Computed values

M06-SX run on triclinic Cs2 Hg2 Sn1 Te4 (#2) finished: calculated largest gap near EF = 0.991 eV, calculated E_gap (HOMO-LUMO) = 0.991 eV
r²SCAN run on KTcCl3 (Cc) finished: calculated largest gap near EF = 2.143 eV, calculated E_gap (HOMO-LUMO) = 2.143 eV
r²SCAN run on Ge4Si (I41/amd) finished: calculated largest gap near EF = 0.630 eV, calculated E_gap (HOMO-LUMO) = 0.630 eV; vs measured: Ge0.8Si0.2 (diamond, random alloy, Fd-3m): band gap = 0.85 eV (300 K)
vdW-DF-cx run on orthorhombic S5 Se3 Zn8 (#25), bromine atom occupying a selenium lattice site (site 2 of 2), on 1 of 6 sublattice sites finished: calculated largest gap near EF = 1.807 eV, calculated E_gap (HOMO-LUMO) = 0.000 eV
HSE06 run on monoclinic Ba1 Hf2 O5 (#12), arsenic atom occupying an oxygen lattice site (site 3 of 8), on 1 of 30 sublattice sites finished: calculated largest gap near EF = 1.992 eV, calculated E_gap (HOMO-LUMO) = 1.992 eV, total spin magnetic moment of the cell = 1 μ_B, largest single-site spin moment (m_max) = 0.424 μ_B
B3PW91 run on β-gallium monosulfide, calcium atom occupying a gallium lattice site, on 1 of 16 sublattice sites finished: calculated largest gap near EF = 1.543 eV, calculated E_gap (HOMO-LUMO) = 1.543 eV, total spin magnetic moment of the cell = 1 μ_B, largest single-site spin moment (m_max) = 0.230 μ_B; vs measured: undoped GaS (P63/mmc): band gap = 2.53 eV
MS0 run on calcium titanate-type magnesium aluminium oxide, tantalum atom occupying a magnesium lattice site, on 1 of 10 sublattice sites finished: calculated largest gap near EF = 4.638 eV, calculated E_gap (HOMO-LUMO) = 1.139 eV
HSE06 run on La3Si2N3O4 (I-4m2), neutral H interstitial, 48-atom cell finished: calculated largest gap near EF = 1.927 eV, calculated E_gap (HOMO-LUMO) = 0.000 eV
HSE12s run on cubic F3 Fr1 Sr1 (#221), neutral strontium vacancy, 35-atom supercell finished: calculated largest gap near EF = 7.420 eV, calculated E_gap (HOMO-LUMO) = 0.000 eV, total spin magnetic moment of the cell = 2 μ_B, largest single-site spin moment (m_max) = 0.302 μ_B
GFN1-xTB (tight binding) run on orthorhombic Mo1 S6 Se2 W3 (#44), chlorine atom occupying a selenium lattice site, on 1 of 4 sublattice sites (remark: doubtful: it relaxed to a cell whose proportions differ from the given one's by over 8%) finished: calculated largest gap near EF = 0.606 eV, calculated E_gap (HOMO-LUMO) = 0.000 eV
N12 run on triclinic Co1 Na4 O4 (#2) (remark: not the ground state) finished: calculated largest gap near EF = 0.533 eV, calculated E_gap (HOMO-LUMO) = 0.533 eV
B1WC run on tetragonal Ag2 Bi2 O2 S1 Se1 (#99) finished: calculated largest gap near EF = 1.294 eV, calculated E_gap (HOMO-LUMO) = 1.294 eV
PBEsol+D3 run on Sr2HgP2 (Cmc21), Te substituting for P (8-fold site), 1 in 12 finished: calculated largest gap near EF = 0.501 eV, calculated E_gap (HOMO-LUMO) = 0.000 eV
PBEsol run on monoclinic Al6 As1 N1 P4 (#6), neutral antisite phosphorus on the arsenic sublattice, 48-atom supercell finished: calculated largest gap near EF = 0.212 eV, calculated E_gap (HOMO-LUMO) = 0.212 eV
TM run on tetragonal Al1 Hg2 Li1 Se4 (#82), neutral antisite mercury on the lithium sublattice, 40-atom supercell finished: calculated largest gap near EF = 0.994 eV, calculated E_gap (HOMO-LUMO) = 0.000 eV
HSE12s run on S4 Ti1 Zr1, nanosheet finished: calculated largest gap near EF = 1.361 eV, calculated E_gap (HOMO-LUMO) = 1.361 eV